SbF3 (antimony trifluoride) [P63] (at 4 gigapascals) was studied in MGGAC, where its calculated VBM–CBM gap equals 4.8 eV. When SbF3 (Ama2) at ambient pressure is measured, the optical gap is 4.3 eV (UV-vis-NIR absorption edge). MnK2I6 [Fm-3m] was studied in r2SCAN, where its volume equals 39 A^3/atom. MgHF [Pmn21] was studied in B1WC, where its calculated VBM–CBM gap equals 5.9 eV. Within PBEsol, Ag3CrTe4 [P-42m] is found to have a density of electronic states g(E) within roughly 0.4 eV on either side of the Fermi level of 0.518 states/eV per atom, a spin polarization near EF of 42.84 %, a highest spin moment of any atom of 1.866 μB and a ΔE relative to the P-43m configuration of -15.34 meV/atom. Within vdW-DF3-opt1, GaSn3 [Pm-3m] is found to have a volume of 25 A^3/atom. Within r2SCAN, Mo2VHfN4 [P3m1] ((0001) in-plane biaxial strain of +1%) is found to have a strain perpendicular to the (0001) plane of -0.582 %. Sn2ZrHfS8 [C2/m] ((001) in-plane biaxial strain of -1.2%) was studied in r2SCAN, where its orientationally averaged effective hole mass (harmonic average) equals 0.697 m_e, its energy difference ΔE with respect to the unstrained lattice equals 2.373 meV/atom and its mean in-plane stress (negative in compression) equals -1.301 GPa. Within r2SCAN, SnCd4Se2Te3 [Imm2] (keeping the Pb4SnSe2Te3 lattice) is found to have a density of electronic states g(E) within roughly 0.2 eV on either side of the Fermi level of 0.111 states/eV per atom. Within HSE06, rock salt zinc oxide [Fm-3m] (ε_[111] = -0.5%, uniaxial) is found to have a CBM effective mass of 0.23 m_e. As measured, unstrained ZnO (wurtzite, P63mc) has an electron mass of 0.27 m_e. Within RPA@r2SCAN, AlB2N2As [Imm2] (remark: doubtful: it includes the strain energy of another functional's geometry) is found to have a ΔEf of -0.5 eV per atom. Re3Si [Fm-3m] (keeping the Ti3Si lattice) was studied in HSEsol (remark: doubtful), where its average Fermi velocity equals 4.081 10⁵ m/s. Within r2SCAN, Cu3SbS4 [Amm2] (ordered Ima2 structure) (remark: doubtful: a label or description may not fit the structure that was computed) is found to have a volume of 19 A^3/atom. As measured, Cu3SbS4 (I-42m) has a volume of 19.49 Å³/atom (diffraction). Within rVV10, CHI3 [P63] (at 3 gigapascals) is found to have an orientationally averaged effective hole mass (harmonic average) of 0.561 m_e. Sc2Na2As2O [I4/mmm] (ε_[001] = +1.2%, uniaxial) was studied in SevenNet-l3i5 (machine-learned potential), where its volume equals 20 A^3/atom. Within r2SCAN, AlIn2P2As [P3m1] ((0001) in-plane biaxial strain of +0.8%) is found to have a CBM effective mass of 0.10 m_e. Within HSE06, RbLiH2Br2Cl2 [C2] (C2 order with 67% unlike pairs) is found to have a calculated VBM–CBM gap of 5.7 eV.